Calculated properties

r2SCAN meta-GGA gives ZnAg5CuNi (space group Pmmm) a ΔEf of 0.11 eV/atom.
SevenNet-l3i5 (machine-learned potential) predicts that Sr3Zn6Al3SiGe2 (space group C2) has a ΔEf of -0.35 eV/atom.
rev-vdW-DF2 predicts that PtTe2 (space group P63mc) (remark: doubtful: it includes the strain energy of another functional's geometry) has a ΔEf of -0.29 eV/atom. When PtTe2 (P-3m1) is measured, the formation enthalpy is -81 kJ/mol (powder, 298.15 K, calorimetry).
rev-vdW-DF2 predicts that Sc2InAlN4 (space group P4mm) (remark: doubtful: it includes the strain energy of another functional's geometry) has a ΔEf of -1.29 eV/atom.
r2SCAN+rVV10 gives TiSiGe (space group P2/c) (remark: doubtful: it includes the strain energy of another functional's geometry) a ΔEf of -0.47 eV/atom.
r2SCAN meta-GGA predicts that In2Zn4Zr3 (space group C2/m) has a ΔEf of -0.36 eV/atom.
r2SCAN meta-GGA gives NiLi2Co6Zr6 (space group Immm) a ΔEf of -0.12 eV/atom.
r2SCAN meta-GGA gives Ta3W3SiGe2 (space group P-6) a ΔEf of -0.23 eV/atom.
r2SCAN meta-GGA predicts that NiCu2Co2 (space group C2/m) has a ΔEf of 0.10 eV/atom.
r2SCAN+D4 predicts that Bi2Sb3GaTe9 (space group Cm) has a ΔEf of -0.18 eV/atom.
HSE06 hybrid DFT gives La4Te2SeS (space group P2/m) a ΔEf of -2.05 eV/atom.
SevenNet-l3i5 (machine-learned potential) gives KInCl3 (space group R3) a ΔEf of -1.46 eV/atom.
DFT-LDA predicts that Sc2SbSe (space group Pnma) (remark: doubtful: it includes the strain energy of another functional's geometry) has a ΔEf of -1.37 eV/atom.
PET-MAD-S 1.6 (machine-learned potential) predicts that W3VSe5Te3 (space group Pm) (remark: doubtful: it includes the strain energy of another functional's geometry) has a ΔEf of -0.46 eV/atom.
r2SCAN meta-GGA predicts that Ga2ZnRuSc4 (space group R-3m) has a ΔEf of -0.64 eV/atom.
r2SCAN+D4 predicts that ordered InTe0.5Se0.5 (space group Cm) has a ΔEf of -0.52 eV/atom.